Computed values

formula, symmetry, theory, remark, calculated band-gap energy [eV], experiment
double perovskite Sr2CdWO6, "P2_1/c, No. 14", G0W0 with spin-orbit coupling, -, 5.05, -
As8 In7 S32 Sb1, "I-4, No. 82", HSEsol, -, 1.66, -
hexagonal samarium oxide, "P-3m1, No. 164", HSE06, 4f levels left out, 5.42, Sm2O3 (phase not stated): band gap 4.9 eV
Ba3Sc4O9, R-3m, r2SCAN, -, 3.97, -
Ag1 Ga1 Se3 Zn1, "Cm, No. 8", r2SCAN, -, 0.52, -
Ga11 Nb18 V1, "C2, No. 5", PBEsol, -, 0.00, -
Ge4 Li15, "I-43d, No. 220", r2SCAN, -, 0.00, -
Ir1 La1 Si1, "P2_13, No. 198", r2SCAN, -, 0.00, "band gap 0 eV (a metal, no gap)"
Sr3Ga2P4, C2/c, G0W0 with spin-orbit coupling, -, 2.04, -
CdAlSbTe, R3m, QSGW, -, 2.25, -
O5 S1 Sn1, "C2/c, No. 15", r²SCANh, -, 4.79, -
Mg1 Na2 O4 Si1, "Pc, No. 7", r2SCAN, -, 4.56, -
F2 O1 Sb4 Sr8, "I4/mmm, No. 139", DD-RSH-CAM with spin-orbit coupling, -, 1.58, -
Ag2 Ge1 S1 Se2, "Cmc2_1, No. 36", an optimally tuned hybrid with spin-orbit coupling, -, 1.34, -
Hg3 In2 S3 Se3, "R3, No. 146", G0W0 with spin-orbit coupling, -, 1.16, -
N3 P1 Si1, "P2_1, No. 4", HSE06, -, 5.87, -
Sr23ScZr4O32, Cmmm, r²SCAN0, -, 0.00, -
dolomite-type MgSn(BO3)2, -, DD-r²SCANH with spin-orbit coupling, -, 7.70, -
Ca2 Cl1 O4 V1, "Pbcm, No. 57", DD-r²SCANH, -, 6.38, -
Cd1 Lu2 S4, "Fd-3m, No. 227", HSE06, -, 2.15, "band gap 2.5 eV (powder, 300 K, optical)"
Ag2 Ba1 S4 Si1, "I222, No. 23", G0W0 with spin-orbit coupling, -, 2.12, "Ag2 Ba1 S4 Si1 (tetragonal, I-42m): band gap 2.2 eV"
Ba8SrAu4ReO16, Pm, r2SCAN, -, 1.22, -
B6 Hf1 Mg1 O18 Sr6, "R-3, No. 148", HSE06, -, 6.67, -
La1 O1 Sn1, "P4/nmm, No. 129", r2SCAN, -, 0.00, -
Ca1 Cu3 S3, "R-3, No. 148", r2SCAN, -, 0.00, -
barium orthotitanate, "I4/mmm, No. 139", HSE06, -, 3.29, -
Na1 O8 V4, "Cm, No. 8", HSE06, -, 1.31, -
Lu1 O3 Sm1, "Pnma, No. 62", HSE06, 4f levels left out, 6.11, -
H1 I1 Rb2 Se1, "P2_1/m, No. 11", G0W0 with spin-orbit coupling, -, 5.49, -
Al2 Ga1 N3, "Cm, No. 8", G0W0 with spin-orbit coupling, -, 5.23, "Al2 Ga1 N3 (alloy, P63mc): band gap 4.87 eV (film, optical transmittance and reflectance)"
Ta2W3, I4/mmm, r2SCAN, -, 0.00, -
B1 K1 Li2 O3, "Pnma, No. 62", HSE06, -, 5.97, -